Computed values

(110) indium(III) antimonide-IV surface [Cmcm], thickness t = 13.0 Å; r2SCAN+rVV10 (remark: doubtful: it includes the strain energy of another functional's geometry); surface energy 0.76 J/m2
ordered Hf$_{0.5}$Zr$_{0.5}$Se$_{1.25}$Te$_{0.75}$ [P3m1], neutral Hf antisite on the Zr site (site 1 of 2), 36-atom cell, chemical potentials of the pure elements; HSE06+D3(BJ) (remark: doubtful: it includes the strain energy of another functional's geometry); formation energy 0.13 eV
SnNiF$_{6}$ [R-3], substitutional Pt on the Sn site, 1 out of 4; GW (G₀W₀@HSE06); calculated widest gap near the Fermi level 6.963 eV; calculated gap between filled and empty levels 6.963 eV
ordered Cd$_{0.25}$Zn$_{0.75}$O [P2$_{1}$], neutral interstitial Cd, supercell size: 32 atoms; r2SCAN+rVV10; calculated widest gap near the Fermi level 0.434 eV; calculated gap between filled and empty levels 0.434 eV [experiment: Cd0.25Zn0.75O (alloy, P63mc): band gap 2.46 eV (film, near-band-edge luminescence)]